DFT results

| compound | symmetry | system | lab value | functional | remark | result |
|---|---|---|---|---|---|---|
| Cu1 Ti1 | P-6m2 | - | Cu0.5Ti0.5 (alloy, amorphous): Debye temperature 326 K (calorimetric, melt-spun ribbon, from low-temperature T^3 term, pulse calorimetry); Cu1 Ti1 (amorphous): Poisson's ratio 0.36 (293 K) | EAM (force field) | doubtful: it relaxed to a cell whose proportions differ from the given one's by over 8% | elastic constant C44 37.03 GPa; Poisson's ratio (Hill average) 0.345; longitudinal speed of sound in a polycrystal 4.795 km/s; transverse speed of sound in a polycrystal 2.334 km/s; elastic Debye temperature 316.1 K |
| ordered Ta0.8Nb0.2N | P-6m2 | - | - | PET-MAD-S 1.6 (machine-learned potential) | - | elastic constant C44 208.0 GPa; Poisson's ratio (Hill average) 0.177; longitudinal speed of sound in a polycrystal 6.419 km/s; transverse speed of sound in a polycrystal 4.020 km/s; elastic Debye temperature 597.0 K |
| Hf1 N5 Nb2 Zr2 | R3m | - | - | MACE-MPA-0 (machine-learned potential) | - | elastic constant C44 146.1 GPa; Poisson's ratio (Hill average) 0.331; longitudinal speed of sound in a polycrystal 6.914 km/s; transverse speed of sound in a polycrystal 3.478 km/s; elastic Debye temperature 512.7 K |
| B2 O6 Pb1 Si1 | R-3 | - | - | MACE-MPA-0 (machine-learned potential) | - | elastic constant C44 43.86 GPa; Poisson's ratio (Hill average) 0.301; longitudinal speed of sound in a polycrystal 6.461 km/s; transverse speed of sound in a polycrystal 3.450 km/s; elastic Debye temperature 522.1 K |
| F2 In1 Li1 | P4/mmm | - | - | SevenNet-0 (machine-learned potential) | - | elastic constant C44 2.09 GPa; Poisson's ratio (Hill average) 0.443 |
| hcp lead | P63/mmc | - | Pb (Fm-3m): Poisson's ratio 0.434 (polycrystal, 298 K, derived from measured Young's and bulk moduli), longitudinal speed of sound 2160 m/s (298 K, annealed), transverse speed of sound 0.7 km/s (isotropic), Debye temperature 105 K (low-temperature value) | PET-MAD-S 1.6 (machine-learned potential) | - | elastic constant C44 2.61 GPa; Poisson's ratio (Hill average) 0.436; longitudinal speed of sound in a polycrystal 2.111 km/s; transverse speed of sound in a polycrystal 0.710 km/s; elastic Debye temperature 76.26 K |
| ordered Sc0.6In0.4N | I4/mmm | - | - | PET-OMAD-S (machine-learned potential) | - | elastic constant C44 120.3 GPa; Poisson's ratio (Hill average) 0.236; longitudinal speed of sound in a polycrystal 7.510 km/s; transverse speed of sound in a polycrystal 4.417 km/s; elastic Debye temperature 641.1 K |
| Cr1 Ni1 Te2 | P-3m1 | - | - | SevenNet-l3i5 (machine-learned potential) | - | elastic constant C44 22.39 GPa; Poisson's ratio (Hill average) 0.390; longitudinal speed of sound in a polycrystal 3.615 km/s; transverse speed of sound in a polycrystal 1.538 km/s; elastic Debye temperature 189.3 K |
| HgZn2SeTe2 | I-4m2 | - | - | PET-OMat-S (machine-learned potential) | - | elastic constant C44 26.76 GPa; Poisson's ratio (Hill average) 0.297; longitudinal speed of sound in a polycrystal 3.322 km/s; transverse speed of sound in a polycrystal 1.786 km/s; elastic Debye temperature 191.6 K |
| C1 Li2 Mg2 O1 | R3m | - | - | MACE-MPA-0+D3(BJ) (machine-learned potential) | - | elastic constant C44 91.81 GPa |
| MgZnGe2O6 | R3 | - | - | SevenNet-0 (machine-learned potential) | - | elastic constant C44 43.13 GPa; Poisson's ratio (Hill average) 0.323; longitudinal speed of sound in a polycrystal 6.843 km/s; transverse speed of sound in a polycrystal 3.501 km/s; elastic Debye temperature 538.0 K |
| Co5Cu | P-6m2 | - | - | MEAM (force field) | - | elastic constant C44 67.44 GPa; Poisson's ratio (Hill average) 0.320; longitudinal speed of sound in a polycrystal 5.834 km/s; transverse speed of sound in a polycrystal 3.005 km/s; elastic Debye temperature 447.5 K |
| Cd3Hg3S4Se2 | P3m1 | - | - | PET-OMAD-S (machine-learned potential) | - | elastic constant C44 12.41 GPa |
| Nb3TaC4 | R-3m | - | - | PET-OMat-S (machine-learned potential) | - | elastic constant C44 194.9 GPa; Poisson's ratio (Hill average) 0.268; longitudinal speed of sound in a polycrystal 7.394 km/s; transverse speed of sound in a polycrystal 4.162 km/s; elastic Debye temperature 612.9 K |
| fluorite-type nickel disilicide | - | - | - | GGA-PBE | - | elastic constant C44 68.76 GPa |
| ordered Mg0.5Zn0.5Sn0.5Si0.5O3 | R3 | - | - | rigid-ion Morse (force field) | - | elastic constant C44 50.93 GPa; Poisson's ratio (Hill average) 0.306; longitudinal speed of sound in a polycrystal 7.015 km/s; transverse speed of sound in a polycrystal 3.709 km/s; elastic Debye temperature 568.9 K |
| chalcopyrite MgSiAs2 | I-42d | - | - | SevenNet-l3i5 (machine-learned potential) | - | elastic constant C44 28.77 GPa; Poisson's ratio (Hill average) 0.344; longitudinal speed of sound in a polycrystal 4.940 km/s; transverse speed of sound in a polycrystal 2.410 km/s; elastic Debye temperature 279.1 K |
| ordered MnHgS1.5Se0.5 | R3m | - | - | MACE-MPA-0 (machine-learned potential) | not the ground state | elastic constant C44 9.53 GPa; Poisson's ratio (Hill average) 0.377; longitudinal speed of sound in a polycrystal 3.243 km/s; transverse speed of sound in a polycrystal 1.442 km/s; elastic Debye temperature 164.4 K |
| SrO | Fm-3m | on the lattice of BaO | - | GGA-PBE | - | elastic constant C44 49.23 GPa |
| rocksalt zirconium nitride | - | - | C44 138 GPa (295 K, neutron scattering), Poisson's ratio 0.22 (sound velocity), Debye temperature 515 K (B1, calorimetric, computed per mole of metal atoms, not per mole of all atoms, low-temperature specific heat) | DFT-LDA | - | elastic constant C44 122.6 GPa; Poisson's ratio (Hill average) 0.258; longitudinal speed of sound in a polycrystal 8.173 km/s; transverse speed of sound in a polycrystal 4.665 km/s; elastic Debye temperature 681.3 K |
| Fe6 Mn1 Pt1 | P4/mmm | - | - | PET-OMat-S (machine-learned potential) | - | elastic constant C44 103.6 GPa |
| CdHgSeTe | P3m1 | - | - | PBE+D3(BJ) | doubtful | elastic constant C44 7.36 GPa; Poisson's ratio (Hill average) 0.416; longitudinal speed of sound in a polycrystal 2.920 km/s; transverse speed of sound in a polycrystal 1.106 km/s; elastic Debye temperature 117.4 K |
| RuCoNi2Si8 | P4mm | - | - | PET-OMat-S (machine-learned potential) | - | elastic constant C44 64.86 GPa |
| Sb1 Sc1 Se2 Te1 | R3m | - | - | PET-OMAD-S+D3(BJ) (machine-learned potential) | - | elastic constant C44 46.72 GPa |